Compound	Symmetry	System	Theory	Remark	Result	experiment
Ta2MoB4	Imm2	-	DFT-r2SCAN	-	average volume per atom 10.0 Å³ per atom	-
Nb2Rh6B	R-3m	-	DFT-r2SCAN	-	magnetic moment 0.00 μ_B/atom	-
LiInI4	R3	-	DFT-PBE	-	computed energy gap 2.68 eV	-
KMn4P3	P4/mmm	-	DFT-HSE06	-	computed energy gap 1.10 eV	-
uranium(II) oxide	R-3m	-	r2SCAN+U	-	average volume per atom 15.6 Å³ per atom	UO (Fm-3m): volume = 14.89 Å³/atom (diffraction)
Cd13Sb10	P1	-	DFT-HSE06	-	computed minimum direct energy gap 0.74 eV	-
CH3BF2	P2_1/m	-	r2SCAN+D4	-	lattice energy (E_latt) 32.5 kJ/mol	-
YRhPt2	P4/mmm	-	DFT-r2SCAN	-	shear modulus μ 83 GPa; tensile modulus 216 GPa	-
MnCrF4	P-1	-	r2SCAN+U	-	formation energy from the elements -2.81 eV per atom	-
Tm4Y2S9	P-1	-	DFT-r2SCAN	-	average volume per atom 24.7 Å³ per atom	-
Fe2Be	I4/mcm	-	DFT-PBE	-	formation energy from the elements -0.11 eV per atom	-
K2NiPdF6	C2/m	-	r2SCAN+U	the magnetic order is undecided	magnetic moment 0.10 μ_B/atom	-
Ba2SrV2O8	R3m	-	r2SCAN+rVV10	-	formation energy from the elements -3.18 eV per atom	-
Mo4CrGeB2	I4/mcm	treated as non-magnetic	DFT-r2SCAN	-	bulk modulus B 272 GPa	-
CsAlGe3O8	P-3m1	-	r2SCAN+rVV10	-	density 4.17 g cm⁻³; energy above the lowest-energy combination of other phases 74 meV atom⁻¹; cohesive energy (E_coh) 5.20 eV per atom	-
NbFeGe	P-62m	-	DFT-r2SCAN	-	formation energy from the elements -0.35 eV per atom	-
(C2H8N)2(Br2)Br2	P-1	-	r2SCAN+D4	-	formation energy from the elements -0.30 eV per atom	-
Cs2RaBaBr6	Fm-3m	-	G₀W₀@r2SCAN (with r2SCAN's spin-orbit coupling added)	-	computed minimum direct band gap (G0W0+SOC) 6.76 eV; computed E_g,dir − E_g (G0W0+SOC) 0.00 eV	-
InReO4	I4_1/a	-	DFT-HSE06	-	computed minimum direct energy gap 2.67 eV	-
Au2CdSn7	R3m	-	DFT-r2SCAN	-	average volume per atom 29.7 Å³ per atom	-
Mn3AgC	Pm-3m	-	DFT-r2SCAN	-	site magnetic moment (max.) 3.43 Bohr magnetons; saturation magnetization 0.00 T; unsigned degree of spin polarisation at E_F 0.0 %; energy of the lowest non-ferromagnetic order relative to the ferromagnetic state -32 meV per magnetic atom	-
Be2PdS3	P4_2/mmc	start: r²SCAN	G₀W₀@r2SCAN	-	smallest vertical quasi-particle gap at the G₀W₀ level with an r²SCAN reference 2.41 eV; direct QP gap minus fundamental QP gap (G_0W_0 from r2SCAN) 0.03 eV	-
TlCuSe	P6_3/mmc	-	r2SCAN+rVV10	-	density 8.25 g cm⁻³; energy above the lowest-energy combination of other phases 19 meV atom⁻¹; cohesive energy (E_coh) 3.36 eV per atom	-
Ni2MnAl	Fm-3m	-	DFT-PBE	-	magnetic moment 1.03 μ_B/atom	-